First-principles data

SrCsP (space group P4/nmm, No. 129) by B3LYP → theoretical lowest direct band-gap energy E_dir 2.470 eV
Ga2Te2ClBr (space group Cm), on the lattice of Al2Te2ClBr by MS-PBEl → theoretical lowest direct band-gap energy E_dir 1.537 eV
BaPd2S4 (space group P21/m), -0.8% biaxial strain in the (001) plane by HSE → theoretical lowest direct band-gap energy E_dir 1.868 eV
anatase TiO2 (space group I41/amd, No. 141) by GGA-PBEsol → theoretical lowest direct band-gap energy E_dir 2.414 eV; vs expt.: smallest direct gap 3.98 eV (anatase, experiment quoted from earlier work)
Lu2CN2O2 (space group P63/mmc, No. 194) by DD-r2SCANH → theoretical lowest direct band-gap energy E_dir 5.984 eV
LuHO2 (space group P21/m, No. 11) by HSE → theoretical lowest direct band-gap energy E_dir 5.618 eV
NaLaTi2O6 (space group P4/mmm), at 5 GPa by AM05 → theoretical lowest direct band-gap energy E_dir 2.127 eV
K5HBr4 (space group R-3m, No. 166) by HSE → theoretical lowest direct band-gap energy E_dir 4.703 eV
PtN2 (space group Pa-3, No. 205), (111) biaxial strain, ε = -1% by HSE → theoretical lowest direct band-gap energy E_dir 2.908 eV, harmonic mean of the directional hole effective masses 0.291 m₀, strain energy 3.547 meV atom⁻¹, average in-plane stress (tensile positive) -6.298 GPa
C6H4ClNO (space group P21, No. 4), (100) biaxial strain, ε = +1% by DD-r2SCANH → theoretical lowest direct band-gap energy E_dir 3.537 eV
α-SnSe, +3.38% shear, axes [010] and [001] by r2SCAN+rVV10 → theoretical lowest direct band-gap energy E_dir 1.132 eV; vs expt.: unstrained SnSe (orthorhombic (GeS-type, Pnma)): smallest direct gap 1.07 eV (single crystal, 20 K, photoreflectance)
In2Se5 (space group Cc, No. 9), ε = -3% along [100], all other strain components zero by HSE06+D3(BJ) → theoretical lowest direct band-gap energy E_dir 2.101 eV
SiSe2 (space group P21/c, No. 14) by PBE0 → theoretical lowest direct band-gap energy E_dir 4.188 eV
InSeCl7 (space group P1, No. 1) by HSE06+D3 → theoretical lowest direct band-gap energy E_dir 4.279 eV
CO2 phase I, pressurized to 1 GPa by rVV10 → theoretical lowest direct band-gap energy E_dir 6.592 eV
rhombohedral Al4C3 (space group R-3m, No. 166) by r2SCAN+rVV10 → theoretical lowest direct band-gap energy E_dir 2.363 eV
GaHgBr4 (space group P-1, No. 2) by r2SCAN+D3(BJ) → theoretical lowest direct band-gap energy E_dir 2.826 eV
Hf3Sr4O10 (space group I4/mmm, No. 139), pressurized to 15 GPa by HSE → theoretical lowest direct band-gap energy E_dir 5.546 eV
CdMgZn3O5 (space group P1), -1.2% uniaxial strain along [010] by GGA-PBEsol → theoretical lowest direct band-gap energy E_dir 0.727 eV
CdI2, 2D slab by DFT-LDA → theoretical lowest direct band-gap energy E_dir 2.648 eV
Cu3K2RbP2 (space group R-3m, No. 166), uniaxial [11-20] strain of +2.25% by HSE → theoretical lowest direct band-gap energy E_dir 2.045 eV, strain energy 0.963 meV atom⁻¹, uniaxial normal stress (compression negative) 0.551 GPa
Pb2SnS3 (space group Immm), started as Imm2 by HSE → theoretical lowest direct band-gap energy E_dir 0.410 eV
BiAs7S12 (space group Pm, No. 6), in the BiAs7Se12 lattice by HSE06+D3(BJ) → theoretical lowest direct band-gap energy E_dir 1.416 eV, harmonic mean of the directional hole effective masses 2.667 m₀
Cd4Pb6Se4TeS5 (space group Pm, No. 6), uniaxial [100] strain of -1.5% by GGA-PBEsol → theoretical lowest direct band-gap energy E_dir 0.239 eV
Si2HCl5 (space group P21/c, No. 14), pressurized to 1 GPa by vdW-DF2 → theoretical lowest direct band-gap energy E_dir 4.662 eV
rock-salt CdO, uniaxial [001] strain of -3% by HSE (remark: doubtful) → theoretical lowest direct band-gap energy E_dir 2.184 eV; vs expt.: unstrained CdO (Fm-3m): smallest direct gap 2.2 eV
K4Ag3AuZr2S8 (space group C2), +1.6% uniaxial strain along [001], other dimensions held by HSE → theoretical lowest direct band-gap energy E_dir 2.587 eV
HfSi2C3 (space group P3m1), at 6 GPa by HSE → theoretical lowest direct band-gap energy E_dir 2.054 eV
Pt2K2RbCsTe4 (space group C2, No. 5), (010) biaxial strain, ε = +1% by optB88-vdW → theoretical lowest direct band-gap energy E_dir 1.205 eV
C10H10Cl2CdN6O2 (space group P-1, No. 2), (001) biaxial strain, ε = +1.2% by HSE06+D3 → theoretical lowest direct band-gap energy E_dir 3.991 eV
Bi2O2Te (space group I4/mmm, No. 139), +1.5% shear, axes [100] and [001] by HSE12s → theoretical lowest direct band-gap energy E_dir 1.697 eV
Pb2Cd2Se3Te (space group P3m1, No. 156) by DFT-LDA → theoretical lowest direct band-gap energy E_dir 0.632 eV